crystal & symmetry & system & experimental value & method & remark & result \\
\hline
pyrochlore Lu$_2$Ge$_2$O$_7$ & No. 227 & - & Lu2Ge2O7 (P41212): volume 12.57 Å³/atom (diffraction) & HSE06 & - & cell volume per atom 10.8 A^3/atom \\
W$_{17}$FeSi$_{36}$ & No. 123 & - & - & r²SCAN & - & bulk modulus 229 GPa \\
Mg$_2$Zn$_3$TeS$_4$ & No. 1 & - & - & HSE06 & - & theoretical bandgap energy 3.33 eV \\
ScZr3Fe2Al6 & R3m & - & - & r²SCAN & - & heat of formation -0.49 eV atom⁻¹ \\
NaTa7Nb2C9 & P4/mmm & - & - & r²SCAN & - & heat of formation -0.59 eV atom⁻¹ \\
CuBe$_2$AlO$_4$ & No. 164 & - & - & r²SCAN+U & - & density 4.31 g/cc; energy above the convex hull of competing phases 2 meV/atom \\
La4Ni3O12 & R-3 & - & - & r²SCAN & - & density 6.99 g/cc; energy above the convex hull of competing phases 17 meV/atom; cohesive energy per atom 5.80 eV atom⁻¹ \\
Fe$_3$CoN & No. 221 & - & - & r²SCAN & - & maximum atomic magnetic moment μ$_{max}$ 2.54 Bohr magnetons; J$_s$ 2.16 T; magnitude of the spin polarization at the Fermi level 83 %; energy gain of the FM state over the most stable alternative spin configuration 94 meV per magnetic atom \\
GdCu$_{18}$In$_9$Ga$_8$O$_{36}$ & No. 156 & - & - & r²SCAN & the magnetic order is undecided & magnetization M 0.10 μB/atom \\
Pb$_2$ThO$_4$ & No. 139 & - & - & r²SCAN+U & - & density 9.16 g/cc; energy above the convex hull of competing phases 11 meV/atom \\
K3Ta3Si2O13 & P-62m & (0001) surface & - & r²SCAN & may be polar & specific surface energy 1.24 J/m² \\
Al$_3$Cu$_2$Er & P6/mmm & - & - & r²SCAN & 4f moments left out & magnetization M 0.00 μB/atom \\
rocksaline MgWN$_2$ & - & - & - & DD-r²SCANH with spin-orbit coupling & - & theoretical bandgap energy 1.61 eV \\
BaCu$_2$SnS$_4$ & No. 23 & - & BaCu2SnS4 (trigonal, P31): band gap 1.88 eV & r²SCAN & - & theoretical bandgap energy 1.12 eV \\
Li$_4$BiInO$_6$ & No. 13 & - & - & an optimally tuned hybrid (PBE-based, with a spin-orbit correction) & - & theoretical E$_g$^dir − E$_g$ (optimally tuned hybrid) 0.00 eV \\
Cu4O3(O2) & C2 & - & - & r²SCAN+U+rVV10 & - & cell volume per atom 10.0 A^3/atom \\
CaHfTeO$_6$(010) slab & No. 33 & - & - & r²SCAN & - & specific surface energy 1.17 J/m² \\
Co$_2$Ni$_8$Ge(112) slab & No. 12 & - & - & r²SCAN & on (112), nearest to Co and Ni & r2SCAN dissociative adsorption energy of CH$_4$ (adjacent fragments) -0.24 eV \\
Cu$_9$Pb$_2$Sn$_8$ & No. 164 & - & - & r²SCAN & - & magnetization M 0.00 μB/atom \\
Ni$_2$PdGa$_3$ & No. 65 & - & - & r²SCAN & - & density 7.97 g/cc; energy above the convex hull of competing phases 66 meV/atom; cohesive energy per atom 4.06 eV atom⁻¹; density of states at the Fermi level 0.40 per eV per atom \\
Ni2GaSi & P21/m & - & - & PBEsol & - & bulk modulus 160 GPa \\
Y$_3$AlSi$_5$ON$_{10}$ & No. 3 & - & - & r²SCAN0 & - & magnetization M 0.00 μB/atom \\
PbO$_2$ & No. 60 & - & - & a learned potential, on slabs that it relaxed and DFT didn't & - & weighted surface energy ⟨γ⟩ from the Wulff construction (slabs optimised with an ML potential, not with DFT) 1.09 J/m²; Wulff area fraction of the main facet family from slabs relaxed with a machine-learning potential but not with DFT 54 %; flatness of the equilibrium crystal shape from slabs relaxed with a machine-learning potential rather than DFT 1.02; Wulff shape elongation (MLIP-relaxed slabs, no DFT relaxation) 1.05; Wulff shape sphericity (MLIP-relaxed slabs, no DFT relaxation) 0.94 \\
Mg$_3$Cr$_2$O$_9$ & No. 11 & - & - & r²SCAN & - & theoretical bandgap energy 2.82 eV \\
Os2Si2TeSe & P21 & (10-1) surface & - & PBEsol & - & specific surface energy 1.51 J/m² \\
ZnIn5Al3SnN10 & P1 & - & - & r²SCAN & - & theoretical bandgap energy 1.12 eV \\
La2UO6 & Immm & - & - & r²SCAN & - & heat of formation -3.67 eV atom⁻¹ \\
CdCO$_3$ & No. 63 & - & CdCO3 (R-3c): volume 11.39 Å³/atom (diffraction) & r²SCAN & - & cell volume per atom 11.9 A^3/atom \\
Mg$_{11}$As$_4$Se$_5$ & No. 119 & - & - & HSE06 & - & theoretical bandgap energy 2.20 eV \\
Sc7In3S12 & P-1 & - & - & PBEsol & - & heat of formation -1.63 eV atom⁻¹ \\
MnCo$_3$B$_2$ & No. 42 & - & - & r²SCAN & - & density 7.90 g/cc; energy above the convex hull of competing phases 19 meV/atom; cohesive energy per atom 5.21 eV atom⁻¹; density of states at the Fermi level 0.51 per eV per atom \\
SO2F2 & Fmm2 & - & - & r²SCAN+rVV10 & - & heat of formation -1.67 eV atom⁻¹ \\